We ran PET-OMat-S+D3(BJ) (machine-learned potential) on monoclinic Sc2ZnLi2Se4S [Cm] and found that its Hill-averaged shear modulus G_H is 8.42 GPa, its E_Hill is 23.61 GPa, its frequency of the highest optical mode at Γ in the computed cell is 387.0 cm⁻¹, its ν (Hill average) is 0.403, its longitudinal acoustic velocity (polycrystalline average) is 3.809 km/s and its transverse wave speed c_T in a polycrystalline solid is 1.536 km/s.
When Al2TeSe4 [I4/m] (-2% uniaxial strain along [110]) is calculated with r²SCAN, the ε_s is 16.6.
When NiC2N2SeS [Cm] (+3% uniaxial strain along [010], other dimensions held) is calculated with TASK, the max. atomic spin moment m_s is 1.480 μ_B.
We ran SevenNet-0 (machine-learned potential) on trigonal Os3As2 [P-3m1] and found that its elastic stiffness c11 is 293.2 GPa, its elastic stiffness c12 is 268.7 GPa, its elastic stiffness c13 is 194.8 GPa, its elastic stiffness c33 is 234.4 GPa and its elastic stiffness c44 is 0.13 GPa.
When rhombohedral Ru [R-3m] is calculated with GFN1-xTB (tight binding), the volume per atom is 14.1 A^3/atom. Experimentally, Ru (P63/mmc) has a volume of 13.57 Å³/atom (diffraction).
We ran vdW-DF3-opt2 on orthorhombic Hf3CN2 [Immm] (remark: doubtful: it includes the strain energy of another functional's geometry) and found that its heat of formation is -1.73 eV per atom.
When Sr2Sn4TeS5 [C2] is calculated with r²SCAN, the mass per unit volume is 4.558 g/cm3, the average nearest-neighbor distance is 2.771 Å, the lattice constant a is 7.210 Å, the length of lattice vector b is 13.29 Å, the unit-cell edge length c is 7.541 Å and the conventional unit cell angle β is 109.0 deg.
When tetragonal Al3PtPd2 [P4/mmm] is calculated with PET-OMat-S (machine-learned potential), the elastic stiffness c44 is 77.17 GPa and the ν (Hill average) is 0.364.
When orthorhombic WTa2Si6 [C222] is calculated with HSE06 (remark: without LO-TO splitting), the highest optical phonon frequency at Γ is 441 cm⁻¹.
When delafossite AgAlO2 [R-3m] (-1.6% biaxial strain in the (0001) plane) is calculated with r²SCAN, the min. optical phonon freq. at Γ (imag. as negative) is 93.70 cm⁻¹, the lattice thermal conductivity (κ_xx + κ_yy + κ_zz)/3 at room temperature is 58.30 W/mK, the lattice thermal conductivity perpendicular to the c axis at room temperature is 64.02 W/mK, the lattice thermal conductivity parallel to c (300 K) is 46.86 W/mK and the directionally averaged lattice thermal conductivity at room temperature without isotope scattering is 59.10 W/mK.
We ran HSE06 on tetragonal ZnAu2TiLa [I-4m2] and found that its volume per atom is 21.3 A^3/atom.
When monoclinic ZrLiAsO5 [C2/c] is calculated with r2SCAN0+SOC, the volume per atom is 13.2 A^3/atom.